DFT results

[OFR2] ZrCuGa (P6_3/mmc, no. 194): calculated energy band gap = 0.00 eV
[evGW@r2SCAN] beta-InSe (P63/mmc), -2% uniaxial strain along [0001]: calculated energy band gap = 1.33 eV; vs experiment: unstrained InSe (P63/mmc): band gap 1.34 eV (12 K, photoluminescence)
[GW (G0W0@HSE06)] SbSc3Se6 (P2_1/m, no. 11): calculated energy band gap = 1.93 eV
[HSE06+D3(BJ)] C18H8N4Te2 (C2/m), +1% biaxial strain in the (001) plane: calculated energy band gap = 0.00 eV
[HSE06] NiZnC4N4 (P4_2/mcm, no. 132), 9 GPa: calculated energy band gap = 4.65 eV
[DD-r2SCANH] C4H10N2O4 (P212121), at 4 GPa: calculated energy band gap = 8.83 eV; vs experiment: C4H10N2O4 (P212121) at ambient pressure: optical gap 5.1 eV (single crystal, UV-vis absorbance and diffuse reflectance edge)
[HSE06] In3AlSbP2As (Ima2, no. 46): calculated energy band gap = 0.75 eV
[r2SCAN] ordered LaAs0.8Sb0.2 (I4/mmm, no. 139), biaxial ε_∥ = -0.75%, (001) plane: calculated energy band gap = 0.00 eV